| crystal | symmetry | case | functional | remark | result | observed |
|---|---|---|---|---|---|---|
| low kalsilite (KAlSiO4) | - | In-on-Si substitution (In_{Si}), substitution level 1/6 | r2SCAN | - | ΔE_sub 8.25 eV | - |
| LaYO3 | R32 | Ba substituting for Y, 1 in 6 | r2SCAN | - | lattice parameter along the a axis 6.079 Å; cell length c 15.44 Å; ⟨dNN⟩ (dopant site, 6-fold coordination) 2.695 Å; volumetric strain based on volume per atom 2.788 % | - |
| MnBi2Te4 | R-3m | - | PBE+D3(BJ) | - | directionally averaged hole effective mass (harmonic mean) 0.078 m_e; maximum local spin moment 4.170 μ_B | ordered moment = 4.04 μB (for Mn, 10 K, neutron powder diffraction) |
| trigonal Cd2ZnSTe2 | P3m1 | neutral Cd antisite on the Zn site (Cd_{Zn}), 24-atom supercell, referenced to the pure elements | PET-OMat-S+D3(BJ) (machine-learned potential) | - | E_form 0.13 eV | - |
| orthorhombic MoWSi4 | Cmmm | neutral missing Mo atom (v_{Mo}), calculated in a cell of 36 atoms | PBEsol | - | N(E) within ~0.4 eV of EF 0.126 states/eV per atom | - |
| orthorhombic PbGePBr | Pmn2_1 | two-dimensional crystal, thickness of 2 layers | rev-vdW-DF2 | - | mean NN distance 2.648 Å; thickness excluding van der Waals radii 20.80 Å; mean interlayer distance 11.54 Å | - |
| trigonal WZrS3Se | P3m1 | neutral Zr antisite on the W site (Zr_{W}), calculated in a cell of 24 atoms | PBE+D3(BJ) | doubtful: the average over energy may be far from the value at the Fermi level itself, and can even change the other way | N(E) within ~0.4 eV of EF 0.426 states/eV per atom | - |
| monoclinic Ga5PAs4 | Cm | neutral missing As atom (v_{As}) (site 1 of 4), calculated in a cell of 30 atoms | WC | - | calculated HOMO-LUMO energy gap ΔEHL 0.000 eV | - |
| β-Si3N4 | P6_3/m | neutral missing N atom (v_{N}) (site 1 of 2), 28-atom supercell, Si-rich conditions | MACE-MPA-0 (machine-learned potential) | - | E_form 2.53 eV | - |
| TiHfCN | P4/mmm | neutral N vacancy, 32-atom cell, from the pure elements | PET-OMAD-S (machine-learned potential) | - | E_form 3.37 eV | - |
| rhombohedral TaS2 | R-3m | two-dimensional crystal, layer number N = 1 | r²SCAN+D3(BJ) | - | electron work function 5.09 eV | TaS2 (P63/mmc): work function = 5.6 eV |
| monoclinic PdTaNbS6 | Cm | two-dimensional crystal, layer number N = 1 | PBE | - | N(E) within ~0.2 eV of EF 0.159 states/eV per atom | - |
| monoclinic MgHgZn3S5 | Cm | neutral missing Zn atom (v_{Zn}) (site 1 of 3), calculated in a cell of 30 atoms | SCAN | doubtful: the moment doesn't fit the electron count, so bands are partly filled on this k-mesh | total spin moment per cell 1 μ_B; maximum local spin moment 0.168 μ_B | - |
| W2MoSi6 | C222 | Nb substituting for W, 12.5% Nb | PBE | - | calculated HOMO-LUMO energy gap ΔEHL 0.000 eV | - |
| Zn6SSe4Te | P3m1 | neutral F interstitial, 36-atom cell, from the pure elements | PBEsol | - | E_form -1.84 eV | - |
| anatase-type ZrO2 | - | - | PBEsol | - | lattice parameter along the a axis 4.000 Å; cell length c 10.65 Å; theoretical density 4.805 g/cm³; mean NN distance 2.066 Å; closest atom–atom distance 2.066 Å | ZrO2 (α, P21/c): density = 5.68 g/cm³ |